First-principles data

The (100) surface of TaTe4 [P4/mcc] (19.9 Å film) was studied in DFT (PBE), where its calculated band gap Eg equals 0.00 eV. In experiments on bulk TaTe4 (P4/mcc), the band gap is 0 eV (metallic, no gap).

Within HSE06@PBE, a neutral hydrogen interstitial defect (H_{i}) in cubic aluminum fluoride (supercell of 32 atoms) is found to have a calculated max. energy gap near EF of 6.116 eV, a calculated occupied-unoccupied gap of 6.116 eV, a total magnetization of the cell of 1 Bohr magnetons and a maximum site-projected spin moment of 0.273 Bohr magnetons. Experiment gives undoped AlF3 (R-3c) a band gap of 11.0 eV (approximate value).